Computed values

Crystal  Symmetry  System  Functional  Remark  Result  lab value
CsInTe3  P21/c  -  DFT (LDA)  -  computed VBM–CBM gap 0.9 eV  -
WSSe  P$\bar{3}$m1  two-dimensional crystal, 1 layer  HSE06@PBE  -  computed minimum direct band gap 2.226 eV  WSSe (alloy, P63/mmc): optical gap = 1.77 eV (1 layer, micro-photoluminescence peak)
Li$_3$Zn  Fm$\bar{3}$m  zinc-site arsenic, 1 in 8  PBE+D3(BJ)  -  density of electronic states g(E) within roughly 0.4 eV on either side of the Fermi level 0.380 states/eV per atom  -
Ca$_2$Cu$_6$P$_5$  I4/mmm  phosphorus-site tellurium (site 1 of 3), 10% Te  DFT-PBEsol  -  density of electronic states g(E) within roughly 0.4 eV on either side of the Fermi level 0.308 states/eV per atom  -
α-Sc  -  titanium substitutional, 1 in 36  revPBE  doubtful: it includes the strain energy of another functional's geometry  ΔE$_{sub}$ 0.3 eV  -
ordered ScAuSn$_{0.5}$Ge$_{0.5}$  P$\bar{4}$m2  -  SCAN  -  direction-averaged hole mass m$_h$ (harmonic mean) 0.258 m_0; enthalpy of mixing ΔH$_{mix}$ from the F$\bar{4}$3m end members ScAuSn and ScAuGe 13.38 meV per atom  -
ordered Sn$_{0.5}$Ge$_{0.5}$(10$\bar{1}$0) slab  P$\bar{3}$m1  3.7 Å film, hydrogen-capped  DFT-PBEsol  -  valence band maximum below the vacuum level 4.5 eV  -
ordered Ga$_{0.4}$Al$_{0.6}$As$_{0.6}$Sb$_{0.4}$  P1  neutral aluminum-on-antimony antisite (next to 3 Al and 1 Ga), 30-atom cell, from the pure elements  PBE+D3  doubtful: it includes the strain energy of another functional's geometry  formation energy E$_f$ 2.2 eV  -
chalcopyrite CuInS2  I-42d  (110) surface, 3.9 Å film  DFT-PBE  -  γ$_{surf}$ 0.3 J/m^2  -
ordered Hf$_{0.25}$Zr$_{0.75}$O$_2$  Pmm2  zirconium-site vanadium (site 2 of 2), 1 in 6  DFT-PBE  -  lattice constant a 3.584 Å; b-axis length 7.227 Å; unit-cell edge length c 5.294 Å; mean distance between the dopant and its 4 nearest neighbours 1.844 Å; relative change in volume per atom -0.721 %  -
In$_3$Sn  Cmmm  indium-site cadmium (next to 10 In and 2 Sn), 1 in 24  DFT-PBE  doubtful  density of electronic states g(E) within roughly 0.4 eV on either side of the Fermi level 0.449 states/eV per atom  -
cotunnite-type CaH$_2$(010) slab  -  8.9 Å film  WC  -  computed VBM–CBM gap 3.2 eV  -